{"compound": "tetragonal Nb5Ir4Zn", "space_group": "P4/mmm, No. 123", "method": "DFT (r2SCAN)", "energy of formation [eV/atom]": -0.48}
{"compound": "ScPd6As", "space_group": "P4/mmm", "method": "DFT (r2SCAN)", "permittivity at 633 nm (ε1)": 6.2, "permittivity at 633 nm (ε2)": 30}
{"compound": "CsMn4Cl9", "space_group": "I41/a", "method": "r2SCAN+U+rVV10", "electrons per atom (filled shells, Cs 5p)": 6.0, "band centre from the valence band top (filled shells, Cs 5p) [eV]": -6.54, "electrons per atom (filled shells, Mn 3d)": 5.2, "band centre from the valence band top (filled shells, Mn 3d) [eV]": -2.71, "electrons per atom (filled shells, Cl 3p)": 5.6, "band centre from the valence band top (filled shells, Cl 3p) [eV]": -2.37}
{"compound": "orthorhombic SrLaCuS3", "space_group": "Pnma, No. 62", "method": "hybrid DFT (HSE06)", "computed band gap [eV]": 1.97, "measured": "SrLaCuS3 (alloy, Pnma): band gap = 1.86 eV (diffuse reflectance)"}
{"compound": "trigonal KInSnCl6", "space_group": "P312, No. 149", "method": "r2SCAN+rVV10", "electron density of states mass [m_e]": 0.99, "effective density of conduction states at 300 K [per cm³]": 2.5e+19, "distance to the next conduction band [eV]": 0.89, "hole mass [m_e]": 5.6, "hole density of states mass [m_e]": 7.5, "effective density of valence states at 300 K [per cm³]": 5.2e+20}
{"compound": "monoclinic K3Bi2PuTe6", "space_group": "C2/m, No. 12", "method": "r2SCAN+rVV10 shifted to the HSE06 gap", "refractive index at 589 nm (perpendicular to the ab plane)": 2.72, "refractive index at 589 nm (along b)": 3.07, "refractive index at 589 nm (along a)": 3.09}
{"compound": "FeNiPt", "space_group": "C2", "method": "hybrid DFT (HSE06)", "computed band gap [eV]": 0.00}
{"compound": "trigonal CaErInCl6", "space_group": "P-31c, No. 163", "method": "r2SCAN+rVV10", "mean electron mass [m_e]": 1.40}